{"formula": "NaAgNb6O16", "sg": "C2", "xc": "DD-r2SCANH", "theoretical bandgap energy [eV]": 3.51}
{"formula": "orthorhombic ZrGeO4", "sg": "Cmmm", "xc": "WC", "theoretical bandgap energy [eV]": 1.36}
{"formula": "cubic ordered Sn0.5Ge2.5N4", "sg": "F-43m", "case": "(001) plane strained biaxially by +1.6%", "xc": "BEEF-vdW", "strain energy per atom [meV atom⁻¹]": 4.711, "mean in-plane stress σ∥ (positive = tensile) [GPa]": 4.412}
{"formula": "cubic Ta-Nb-Ni-Ga compound Ta3NbNi4Ga4", "sg": "P-43m", "xc": "PBE0-1/3", "remark": "doubtful: it includes the strain energy of another functional's geometry", "mixing enthalpy with respect to F-43m TaNiGa and F-43m NbNiGa [meV atom⁻¹]": -0.235}
{"formula": "orthorhombic Ca2ThTe3S", "sg": "Amm2", "xc": "HSE06", "theoretical bandgap energy [eV]": 1.95}
{"formula": "LaAuCu4", "sg": "F-43m", "xc": "PBEsol", "theoretical bandgap energy [eV]": 0.00}
{"formula": "tetragonal Sb2Te3", "sg": "I41md", "xc": "PET-OMat-S (machine-learned potential)", "minimum optical phonon frequency ω_min at the Γ point (imaginary modes negative) [cm-1]": -34.37}
{"formula": "Heusler Co2MnGa", "sg": "Fm-3m", "case": "+1% biaxial strain in the (111) plane", "xc": "HSE06", "magnetization M [Bohr magnetons per atom]": 1.88, "experimental value": "unstrained Co2MnGa (L21 full Heusler (Cu2MnAl type), Fm-3m): saturation moment per atom 1.012 μB (magnetometry)"}
{"formula": "monoclinic TiTa2VC2 (titanium tantalum vanadium carbide)", "sg": "Pm", "xc": "HSE06", "theoretical bandgap energy [eV]": 0.00}
{"formula": "tetragonal ordered MgS0.4Te0.6", "sg": "I-4m2", "case": "shear strain of +5.4% between the [110] and [001] directions", "xc": "r2SCAN", "minimum optical phonon frequency ω_min at the Γ point (imaginary modes negative) [cm-1]": 44.16, "one-third of the trace of the high-frequency dielectric tensor": 4.664, "n_avg (long-wavelength limit, mean over directions)": 2.160}
{"formula": "trigonal NaAlTe2 (sodium aluminum telluride)", "sg": "P-3m1", "xc": "PBEsol+D3(BJ)+SOC", "theoretical bandgap energy [eV]": 0.55}
{"formula": "tetragonal ordered W0.5Mo0.5Pt2", "sg": "P4/mmm", "case": "+0.8% uniaxial strain parallel to [001]", "xc": "OFR2", "volume [Å³ per atom]": 15.2}
{"formula": "rhombohedral ordered SnSe1.75S0.25", "sg": "R3m", "xc": "mBEEF", "theoretical bandgap energy [eV]": 0.94}
{"formula": "tetragonal La2Pd2PAsO2", "sg": "P4mm", "xc": "PBEsol", "volume [Å³ per atom]": 17.7}
{"formula": "CoRuPd4Al6", "sg": "I4/mmm", "xc": "HISS", "shear modulus (VRH average) [GPa]": 89.61, "polycrystalline Young's modulus (Hill) [GPa]": 230.8, "Poisson's ratio (Hill)": 0.288, "polycrystalline longitudinal elastic wave velocity vl [km/s]": 6.250, "polycrystalline shear wave velocity [km/s]": 3.413, "θD^el [K]": 476.6}
{"formula": "monoclinic Ba2CaAl2As4 (barium calcium aluminum arsenide)", "sg": "C2/m", "xc": "OFR2", "ΔHf [eV atom⁻¹]": -1.07}